DFT results

CoCrGe (P6_3/mmc) was studied in r2SCAN, where its net moment equals 0.00 μB per atom.

Within r2SCAN, the (10-11) surface of Sr3V2O8 (R-3m) is found to have an adsorption energy of whole CH4 in r2SCAN of -0.15 eV.

Within r2SCAN+U (on a learned potential's structures, which DFT didn't relax again where its forces were small, with any size correction from that potential's own relaxations), MoGd2O6 (C2/c) is found to have a migration barrier for interstitial H along the easiest path of 0.378 eV.

The (201) face of NiLaAsH (P4/nmm) (no spin) was studied in r2SCAN, where its surface energy equals 1.07 J/m².

The (001) face of praseodymium indate perovskite was studied in r2SCAN, where its surface energy equals 1.33 J/m².

Within r2SCAN, Bi7RhSi8O28 (P1) is found to have a net moment of 0.00 μB per atom.

CaBiSe2F (P4/nmm) was studied in HSE06+D3, where its net moment equals 0.00 μB per atom.

Al2NbTi3C2 (P3m1) was studied in r2SCAN, where its shear modulus equals 125 GPa and its Young's modulus equals 297 GPa.

Within r2SCAN, Ru2RaGe2 (Fddd) is found to have a net moment of 0.00 μB per atom.

Within r2SCAN, Ge2IrSi21O48 (C2) is found to have a shear modulus of 40 GPa and a Young's modulus of 90 GPa.

MgK2GeTe4 (I-42m) was studied in the study of doping limits (r2SCAN+rVV10, against HSE06's band edges), where its p-type doping limit above the valence-band top equals 0.23 eV, its n-type doping limit below the conduction-band bottom equals -0.28 eV and its higher doping limit equals 0.23 eV.

In5Co2Zr2Hf2 (P2/m) was studied in r2SCAN, where its volume equals 20.1 Å³ per atom.

The (12-32) surface of Pr3HoO6 (R-3) was studied in r2SCAN, where its surface energy equals 1.27 J/m².

Within r2SCAN, the (201) face of IrNb36Si23 (Pmm2) is found to have a surface energy of 2.43 J/m².

The Co(i) defect in Al7BN8 (Cm) was studied in the study of a defect (r2SCAN, against HSE06's band edges), where its defect's formation energy in mid-gap, under the growth that favours it equals 2.93 eV and its mid-gap cost of interstitial Co from its element equals 2.93 eV.

In2SeS2 (P6_1) was studied in HSE06, where its net moment equals 0.00 μB per atom.

TaBa2Li3N4 (C2/c) was studied in r2SCAN+rVV10, where its elongation of the equilibrium shape equals 1.04, its flatness of the equilibrium shape equals 1.319, its share of the equilibrium shape on its main form of face equals 29 %, its mean surface energy of the equilibrium shape equals 0.96 J/m², its formation energy of a 5 nm particle equals -0.953 eV per atom and its sphericity of the equilibrium shape equals 0.91.

CuMg3O4 (I4/mmm) was studied in HSE06, where its computed band gap equals 0.76 eV.

antiperovskite La3AlN (Pm-3m) was studied in r2SCAN, where its density equals 5.73 g/cm³, its energy above competing phases equals -65 meV/atom, its cohesive energy equals 4.92 eV/atom and its states at Fermi level equals 0.46 per eV per atom.

Within HSE06, Ta16Sc15SbO64 (C2) is found to have a computed band gap with spin-orbit coupling of 3.72 eV.

Within r2SCAN, CuGeAsTe (R3m) is found to have an energy of the cheapest swap of two unlike atoms of 0.48 eV.

Within r2SCAN0, Sc16Mg7PbO32 (P-43m) is found to have a net moment of 0.00 μB per atom.

Within r2SCAN+rVV10, the (100) face of AuK2Sb (Cmcm) is found to have an ionization potential of 2.01 eV.

ZnCd2O3 (P-3m1) was studied in HSE06+D3, where its volume equals 11.6 Å³ per atom.

Within r2SCAN, the (121) face of RhAl15Y16O48 (P-1) is found to have a surface energy of 1.67 J/m².

The (210) surface of In2SbSe (P4/mmm) was studied in PBEsol, where its work function equals 4.37 eV.

Within PBEsol, NbCrCaSrO6 (Pc) is found to have a shear modulus of 95 GPa and a Young's modulus of 243 GPa.

Sn15HfMg16O48 (R3) was studied in r2SCANh, where its volume equals 11.2 Å³ per atom.

Within HSE06, phenakite-type Be2GeO4 is found to have a computed band gap of 6.22 eV.

Within PBEsol, SnSc3C (Pm-3m) is found to have a volume of 18.0 Å³ per atom.

Cr2FeTe4 (C2/m) was studied in r2SCAN, where its density equals 6.50 g/cm³, its energy above competing phases equals 52 meV/atom, its cohesive energy equals 3.27 eV/atom and its states at Fermi level equals 0.30 per eV per atom.

Within HSE06, SnRb4O4 (P-1) is found to have a volume of 22.9 Å³ per atom. When SnRb4O4 (P-1) is measured, the volume is 22.45 Å³/atom (293 K, diffraction).